DFT results

At the GW (G0W0@HSE06) level, BaSe3 (P-421m, No. 113) shows a calculated band gap of 2.48 eV. Experimentally, BaSe3 (P-421m) has a band gap of 1.6 eV (powder, optical absorption edge).

According to HSE, paraelectric BaAl2O4 has a calculated band gap of 5.64 eV. When BaAl2O4 (P63) is measured, the optical gap is 6.5 eV (roughly, at 10 K, by ultraviolet excitation spectroscopy, on a powder).